According to TM, Co₄N (space group Pm3̄m) has a density of states within about 0.4 eV of the Fermi energy of 1.021 states/eV per atom, a spin polarization near the Fermi level of -73.32 % and a largest local spin magnetic moment μ_spin of 1.991 μB. When Co4N (Pm-3m) is measured, the ordered moment is 1.43 μB (film, for Co, 300 K, XMCD).
At the PET-OMAD-S (machine-learned potential) level, La₆NSe₃S₂ (010) (space group C2/m) (thickness t = 12.3 Å) shows a surface formation energy of 0.7 J/m².
According to HSE06+D3(BJ), P substituting for Se (site 3 of 4) in Sn5S6Se4 (space group Cm) (1 in 8) (remark: doubtful) has a calculated largest E_g near the Fermi energy of 0.692 eV, a net μ_spin per cell of 0.500 μB and a largest local spin magnetic moment μ_spin of 0.148 μB. As measured, undoped SnS1.2Se0.8 (alloy, P-3m1) has an optical gap of 1.71 eV (300 K, piezoreflectance).
At the DFT-LDA level, a substitutional magnesium impurity at the calcium site (6-fold site) in Ca₄IrO₆ (space group R3̄c) (1 of 16 replaced) (remark: doubtful: it includes the strain energy of another functional's geometry) shows a substitution energy of 0.9 eV.
At the DFT (PBEsol) level, a substitutional indium impurity at the iridium site in Cr₃Ir (space group Pm3̄n) (1 of 8 replaced) shows a substitution energy of 1.9 eV.
At the HISS level, Ca2In8Sn (space group Cmmm) shows a density of states within about 0.4 eV of the Fermi energy of 0.414 states/eV per atom.
According to DFT (PBEsol), K₂SBr₅Cl (space group I4mm) has an average volume per atom of 29 Å3/atom.
According to r2SCAN+rVV10, the (110) surface of Cs2RbFeF6 (space group Fm-3m) (6.5 Å film) has an ionisation energy of 5.7 eV.
According to hybrid DFT (HSE06), a neutral Sn-on-Te antisite (next to 3 Sn) in SnMoTe4 (space group P-6m2) (24-atom cell, from the pure elements) (remark: doubtful: it includes the strain energy of another functional's geometry) has a ΔE_f of -0.4 eV.
According to WC, the (10-10) surface of Sc3Cu4Si2 (space group P-62m) (5.5 Å film) has a density of states within about 0.2 eV of the Fermi energy of 0.843 states/eV per atom.
According to DFT (r2SCAN), a neutral magnesium vacancy defect in MgPd₂Ga (space group P6₃/mmc) (supercell of 32 atoms) has a density of states within about 0.4 eV of the Fermi energy of 0.368 states/eV per atom.
At the HSE03 level, a neutral tellurium vacancy defect in Hg₂STe (space group I4̄2d) (supercell of 32 atoms) shows a calculated largest E_g near the Fermi energy of 0.777 eV and a calculated E_gap (HOMO-LUMO) of 0.777 eV.
According to DFT (r2SCAN), Nb2WSiGe (space group Pmc21) has a bulk elastic modulus of 214 GPa.
According to DFT-LDA, a 2D form of PtTa₂S₄Se₂ (space group C2/m) (1 layer thick) has a density of states within about 0.2 eV of the Fermi energy of 0.175 states/eV per atom.
According to HSE12s+SOC, the (001) surface of PtNiZn3 (space group C2/c) (8.6 Å film) has a workfunction of 4.7 eV.
At the HSE12s level, a (001) film of CdHfF6 (about 8 Å thick, with H for the outermost F) shows a calculated E_g of 4.4 eV.